Calculated properties

Q: What does PBE+U give for Na<sub>2</sub>MgVF<sub>8</sub> (sodium magnesium vanadium fluoride) (I-4, #82)?
A: The magnetization M is 0.08 μB/atom.

Task: estimate the rVV10 result for B2NP (Amm2).
Answer: computed band-gap energy 1.11 eV

Task: estimate the PET-MAD-S 1.6 (machine-learned potential) result for trigonal ordered BaHf0.5Zr0.5Te3 (P-3m1) (remark: without LO-TO splitting).
Answer: maximum zone-center phonon frequency (no LO-TO splitting) 206 cm^-1

Task: estimate the DFT (PBEsol) result for Pd<sub>2</sub>Pt<sub>2</sub>GeSi (P-6m2, #187) (in the Pd<sub>2</sub>Ni<sub>2</sub>GeSi lattice).
Answer: mean nearest-neighbour distance 2.450 Å and mean Pt-site bond distance (CN = 14) 2.702 Å

Task: estimate the DFT (PBEsol) result for LaYAl2O6 (R32) (remark: doubtful).
Answer: reciprocal of the direction-averaged inverse hole effective mass 0.982 m0

Task: estimate the DFT (PBEsol) result for SbFeO3 (R3c) (spins ferromagnetic).
Answer: magnetization M 0.52 μB/atom

Task: estimate the DFT (PBE) result for a 2D form of copper(II) oxide.
Answer: density of states within about 0.2 eV of the Fermi energy 0.546 states/eV per atom

Task: estimate the DFT (PBEsol) result for ordered Mg<sub>0.6</sub>Zn<sub>0.4</sub>O (I4/mmm, #139).
Answer: computed band-gap energy 2.07 eV

Task: estimate the r2SCAN meta-GGA result for ordered Ge<sub>0.5</sub>Si<sub>0.5</sub>O<sub>2</sub> (Cmmm, #65) (in the HfSiO<sub>4</sub> lattice).
Answer: computed band-gap energy 1.72 eV

Task: estimate the HSE06@PBE result for a 2D form of In<sub>2</sub>PBr (biaxially strained in plane by +2.4%) (remark: doubtful: the k-points may have missed a band edge, or a crossing of bands).
Answer: computed band-gap energy 0.54 eV

Task: estimate the MS2 result for Ga<sub>2</sub>AlBAs<sub>4</sub> (Pm, #6) (uniaxial strain ε = -1.5% along [100]).
Answer: computed band-gap energy 0.84 eV

Q: What does DFT (PBE) give for DyNiGe<sub>2</sub> (dysprosium nickel germanide) (Immm, #71)?
A: The ΔE<sub>f</sub> is -0.71 eV/atom.

Task: estimate the DFT (PBE) result for Mg3ZnO4 (Pm-3m).
Answer: computed E<sub>g</sub> (direct) 3.180 eV

Task: estimate the HSE06 hybrid DFT result for Zr<sub>3</sub>Sn<sub>3</sub>N<sub>8</sub> (zirconium tin nitride) (P-6, #174).
Answer: computed E<sub>g</sub> (direct) 2.236 eV

Q: What does optB88-vdW give for ordered Mg<sub>0.5</sub>Zn<sub>0.5</sub>Se (P-4m2, #115)?
A: The computed band-gap energy is 1.57 eV.

Q: What does PBE+D3(BJ) give for InGe<sub>2</sub>TaTe<sub>8</sub> (Cm, #8) (uniaxial strain ε = +0.75% along [010])?
A: The maximum first-shell bond length around indium is 2.990 Å and the mean transverse strain ε<sub>trans</sub> is -0.205 %.

Q: What does DFT (PBEsol) give for monoclinic GaAlO<sub>3</sub> (C2/m, #12)?
A: The mean atomic volume is 10.1 Å^3/atom.

Task: estimate the DFT (PBEsol) result for the Ni-Fe compound NiFe (Pmmn, #59).
Answer: density of states within about 0.2 eV of the Fermi energy 0.878 states/eV per atom, average Fermi velocity 2.840 10⁵ m/s, spin polarisation in the vicinity of the Fermi level -51.81 % and largest on-site spin moment 2.496 Bohr magnetons
As measured, Fe0.5Ni0.5 (alloy, Fm-3m) has an ordered moment of 2.54 μB (single crystal, for Fe, 300 K, disordered, neutron scattering).

Q: What does r2SCAN+rVV10 give for AuSbAsCl (P3m1, #156) (6 GPa)?
A: The density of states within about 0.4 eV of the Fermi energy is 0.369 states/eV per atom.

Task: estimate the PBE+D3(BJ) result for sodium hydride (Fm-3m, #225) (uniaxial strain ε = +1.2% along [001]).
Answer: computed E<sub>g</sub> (direct) 4.750 eV

Q: What does PET-OMAD-S (machine-learned potential) give for copper(I) oxide (R-3m, #166) (uniaxial strain ε = +1.2% along [1-100])?
A: The mean atomic volume is 21.3 Å^3/atom.
In the lab, unstrained Cu2O (Pn-3m) shows a volume of 12.96 Å³/atom (diffraction).

Task: estimate the DFT (PBE) result for RuFeTe2Se2 (P2/m, monoclinic) (+1.5% biaxial strain in the (100) plane, other dimensions held) (remark: doubtful; without LO-TO splitting).
Answer: maximum zone-center phonon frequency (no LO-TO splitting) 272 cm^-1

Task: estimate the DFT (PBEsol) result for YAgOTe (R3m, #160).
Answer: ΔE<sub>f</sub> -1.43 eV/atom

Q: What does GFN1-xTB (tight binding) give for cubic indium(III) nitride?
A: The mean atomic volume is 17.4 Å^3/atom.
In the lab, InN (P63mc) shows a volume of 15.39 Å³/atom (diffraction).